1. AsLaPt(11$\bar{2}$0) surface in P$\bar{6}$m2, 10.8 Å film: PET-OMat-S (machine-learned potential) specific surface energy 1.07 J/m2
2. ordered Hg$_{0.5}$Zn$_{0.5}$S$_{0.5}$Te$_{0.5}$ in I2$_{1}$2$_{1}$2$_{1}$, V$_{\mathrm{Hg}}^{×}$, 32-atom cell, from the pure elements: PBEsol formation energy E$_{f}$ 1.39 eV
3. ordered Ga$_{0.8}$Al$_{0.2}$As$_{0.2}$Sb$_{0.8}$(010) surface in Cm, 8.5 Å film: PBEsol specific surface energy 0.56 J/m2
4. NaBaHgBi in F-43m, (110) surface, 11.3 Å film: r2SCAN calculated band-gap energy 0.99 eV
5. MgV2Cl6 in C2/m: SCAN+rVV10 (remark: not the ground state; doubtful) electron effective mass 1.26 m_0
6. Zr6IrBiSb in P-6: SCAN (remark: doubtful: it includes the strain energy of another functional's geometry) enthalpy of mixing ΔH$_{mix}$ from the P$\bar{6}$2m end members Zr$_{6}$IrSb$_{2}$ and Zr$_{6}$IrBi$_{2}$ -1.074 meV atom⁻¹
7. PtTe$_{2}$ in C2/m, sheet, 1 layer: HSE06+D3(BJ) (remark: doubtful: this k-mesh is coarse for a metal) ionization energy 5.06 eV
8. Fe$_{7}$Pt in Im$\bar{3}$m: GAM DOS within ~0.4 eV of E$_{F}$ 0.682 states/eV per atom, spin polarization near E$_{F}$ -60.83 %, highest spin moment of any atom 2.860 Bohr magnetons
9. AgGe$_{3}$La$_{2}$Zn$_{4}$ in C222, Al$_{\mathrm{Ge}}$ (4-fold site), 1 in 9: MACE-MPA-0 (machine-learned potential) substitution energy E$_{sub}$ -0.18 eV
10. In$_{3}$Na in Pm$\bar{3}$m, O$_{\mathrm{i}}^{×}$, 32-atom cell: LDA DOS within ~0.4 eV of E$_{F}$ 0.394 states/eV per atom
11. Ni$_{3}$O$_{8}$Pt in P$\bar{3}$m1: BEEF-vdW cell volume per atom 11.5 Å^3/atom
12. chalcopyrite MgP$_{2}$Si, Bi$_{\mathrm{Si}}$, 1 in 10: HSE06 calculated largest E$_{g}$ near the Fermi energy 1.024 eV, calculated gap between the highest occupied and lowest unoccupied levels 0.421 eV, total spin moment per cell 1 Bohr magnetons, highest spin moment of any atom 0.112 Bohr magnetons; vs measured: undoped MgP2Si (I-42d): band gap 2.2 eV
13. ordered SrAuP$_{0.5}$As$_{0.5}$(11$\bar{2}$0) surface in P$\bar{6}$m2, 4.4 Å film: HSE06 calculated minimum direct band gap 1.442 eV
14. C$_{4}$HfMoTa$_{2}$ in C2/m: PET-OMAD-S (machine-learned potential) lowest Γ-point phonon frequency excluding acoustic modes (imaginary reported as negative) -72.53 cm⁻¹
15. GaRu$_{3}$Ti$_{2}$ in P$\bar{3}$m1: rev-vdW-DF2 calculated band-gap energy 0.00 eV
16. Al$_{6}$IrNiRu$_{4}$ in P4mm, V$_{\mathrm{Ru}}^{×}$ (site 4 of 4), 48-atom cell, from the pure elements: MACE-MPA-0 (machine-learned potential) formation energy E$_{f}$ 1.34 eV
17. Ga$_{3}$Mg$_{2}$Pd$_{2}$, (001) film, about 12 Å thick (on the ordered crystal's own axes), with Al for the outermost Ga: LDA DOS within ~0.2 eV of E$_{F}$ 0.350 states/eV per atom
18. Zr2N2S in P-3m1, (11-20) surface, 3.6 Å film: HSE03 calculated minimum direct band gap 1.668 eV
19. O$_{15}$Sb$_{2}$Sr$_{5}$Ta$_{2}$ in P3m1: MACE-MPA-0 (machine-learned potential) formation energy -2.73 eV/atom
20. Al$_{4}$In$_{2}$PSb$_{5}$ in Aem2: BEEF-vdW (remark: doubtful: it includes the strain energy of another functional's geometry) enthalpy of mixing ΔH$_{mix}$ from the Pmm2 end members In$_{6}$PSb$_{5}$ and Al$_{6}$PSb$_{5}$ 6.231 meV atom⁻¹
21. Ag$_{5}$Au in P$\bar{6}$2m, Pd$_{\mathrm{Ag}}$ (next to 9 Ag and 3 Au), 1 in 30: SOGGA DOS within ~0.4 eV of E$_{F}$ 0.275 states/eV per atom
22. Cu$_{2}$Pd$_{5}$Sb in Fmmm, V$_{\mathrm{Pd}}^{×}$ (site 1 of 3), 32-atom cell, from the pure elements: SevenNet-l3i5 (machine-learned potential) formation energy E$_{f}$ 1.18 eV
23. MgPb3Sn2S6 in P3m1, Ge substituting for Pb (site 1 of 3), 1 in 9: HSE06 (remark: doubtful: it includes the strain energy of another functional's geometry) substitution energy E$_{sub}$ 0.74 eV
24. Cs$_{2}$F$_{4}$O$_{2}$W(010) surface in C2/m, 9.2 Å film: HSE06 E$_{vac}$ − E$_{CBM}$ 2.83 eV